Computed values

Task: estimate the DFT (PBE) result for Cd4ZnTe5 in No. 44.
Answer: distance from cadmium to the furthest atom in its first coordination sphere 2.866 angstrom

Q: What does PET-MAD-S 1.6 (machine-learned potential) give for PbZnSSe in No. 160?
A: The lowest ω_opt(Γ) (< 0 if imaginary) is 31.60 cm-1.

Q: What does DFT (PBEsol) give for WMoN in No. 160 (at 3 GPa)?
A: The average DOS within approximately ±0.2 eV of the Fermi level is 0.544 states/eV per atom and the average band velocity magnitude at EF is 4.084 10⁵ m/s.

Q: What does DFT-LDA give for zinc-blende gallium antimonide (under uniaxial strain of -0.8% in the [001] direction) (remark: without LO-TO splitting)?
A: The highest optical phonon frequency at Γ is 229 cm-1.
In experiments on GaSb (F-43m), the highest zone-centre phonon is 226 cm⁻¹ (by Raman scattering, on a bulk sample).